First-principles data

Within DFT (LDA), triclinic As1 Zn1 (P-1) is found to have a DOS within ~0.2 eV of E_F of 0.057 states/eV per atom.
Within DFT (LDA), rhombohedral Cl6 Cs1 In1 K2 (R3) (biaxially strained by -1% in the (0001) plane) is found to have a total energy per atom referenced to zero strain of 0.562 meV/atom and an average in-plane stress (σ_xx + σ_yy)/2 (tensile > 0) of -0.292 GPa.
Within DFT-PBEsol, hexagonal Ni2 Si3 (P6_3/mmc) (remark: without LO-TO splitting) is found to have a maximum zone-center phonon frequency (no LO-TO splitting) of 380 cm-1.
Within SevenNet-l3i5 (machine-learned potential), trigonal Cs1 K2 O8 P2 Sc1 (P-3m1) is found to have an atomic volume of 15.3 Å^3/atom. In experiments on it, the volume is 14.72 Å³/atom (293 K, diffraction).
Within DFT-HSE06, Ba2CaH6 (Fm-3m) is found to have a conduction-band effective mass of 0.40 m_0.
Within r2SCAN+D3(BJ), rhombohedral Al2 Rh1 S6 Sc1 (R-3) is found to have a mean electronic dielectric constant ε_∞ of 9.906 and a directionally averaged long-wavelength refractive index of 3.147.
Within WC, Zn5Se4Te (I-4m2) (+2% biaxial strain in the (100) plane) is found to have a computed electronic band gap of 0.55 eV.
Within rigid-ion Morse (force field), tetragonal O6 Sc2 Sr3 (I4/mmm) (biaxially strained by -1.2% in the (001) plane) is found to have a total energy per atom referenced to zero strain of 4.175 meV/atom and an average in-plane stress (σ_xx + σ_yy)/2 (tensile > 0) of -3.700 GPa.